Computed values

crystal, symmetry, method, remark, result, expt.
TlAs3O8, P-3, r2SCANh, -, calculated direct band gap 4.61 eV; calculated band gap with SOC 3.62 eV; ρ 5.28 g/cm3; decomposition energy ΔEd (compound minus competing phases) 7 meV atom⁻¹, -
Ba2AsCl, I41/amd, HSE06, -, calculated direct band gap 1.13 eV, -
MgN6, Ama2, HSE06, -, calculated direct band gap 5.76 eV, -
CsNa5As2, P3m1, HSE06, -, calculated direct band gap 0.38 eV, -
LaHCl2, P63/mmc, HSE06, -, calculated direct band gap 5.89 eV; ρ 3.42 g/cm3, -
PdCu2F6, P21/c, HSE06, -, calculated direct band gap 3.36 eV, -
Cs2Se, Fdd2, HSE06, -, calculated direct band gap 3.05 eV, -
GaInCdTe4, I-4, HSE06, -, calculated direct band gap 1.82 eV; ρ 5.46 g/cm3; decomposition energy ΔEd (compound minus competing phases) 3 meV atom⁻¹, -
ordered Hg0.5Cd0.5Te, R3m, HSE06, -, calculated direct band gap 0.59 eV, -
GaAsH2, P213, HSE06, -, calculated direct band gap 4.10 eV, -
Rb2HfI6, P-3m1, HSE06, -, calculated direct band gap 2.94 eV, -
NaAgCrO4, I-4, PBE, -, calculated direct band gap 1.76 eV, -
PtBr2, I41/a, HSE06, -, calculated direct band gap 2.58 eV, -
AgCoS2, R-3m, PBEsol, -, calculated direct band gap 0.67 eV, -
BeNbF6, C2/m, r2SCAN+rVV10, -, calculated direct band gap 1.47 eV, -
ScLaN2, P4/nmm, HSE06, -, calculated direct band gap 0.92 eV; ρ 5.66 g/cm3; decomposition energy ΔEd (compound minus competing phases) 164 meV atom⁻¹, -
Lu3O6B, P-1, PBE, -, calculated direct band gap 4.05 eV, -
HfLiRbO3, Cmcm, r2SCANh, -, calculated direct band gap 5.84 eV; ρ 6.26 g/cm3; decomposition energy ΔEd (compound minus competing phases) 15 meV atom⁻¹, -
LiMg2F5, Cc, HSE06, -, calculated direct band gap 9.71 eV, -
Sn2LuCsSe6, P1, HSEsol, -, calculated direct band gap 2.75 eV; ρ 5.15 g/cm3, -
AlBaSbO, P63mc, HSE06, -, calculated direct band gap 2.43 eV, -
SnK2F6, P-3m1, HSE06, -, calculated direct band gap 7.86 eV, -
DySCl, R-3m, PBE, 4f levels left out, calculated direct band gap 3.40 eV, -
Li3AlS3, P21, HSE06, -, calculated direct band gap 5.12 eV, -
GaRbSe2, I-42d, HSE06, -, calculated direct band gap 2.69 eV, -
ZnSO4, I-42m, HSE06, -, calculated direct band gap 6.98 eV, -
SrSn3O4, P-62c, HSE06, -, calculated direct band gap 2.35 eV, -
HfTl2Cl6, Fm-3m, HSEsol, -, calculated direct band gap 5.16 eV; calculated band gap with SOC 4.86 eV; ρ 5.41 g/cm3; decomposition energy ΔEd (compound minus competing phases) 6 meV atom⁻¹, density 5.25 g/cm³
RbGdS2, R-3m, r2SCAN+rVV10, -, calculated direct band gap 2.66 eV, "RbGdS2 (R-3m): optical gap 3.86 eV (at room temperature, from photoluminescence excitation spectra, on an Eu-doped single crystal)"
NiTcO3, R3c, r2SCAN, -, calculated direct band gap 1.50 eV, -
rhombohedral AlLaO3, -, HSE06, -, calculated direct band gap 5.52 eV; ρ 6.55 g/cm3; decomposition energy ΔEd (compound minus competing phases) -44 meV atom⁻¹, "band gap 5.5 eV (rhombohedral perovskite, single crystal, 300 K, VUV optical absorption), density 6.51 g/cm³ (rhombohedral perovskite)"
Mn3Cs2S4, Ibam, r2SCAN, -, calculated direct band gap 2.38 eV, -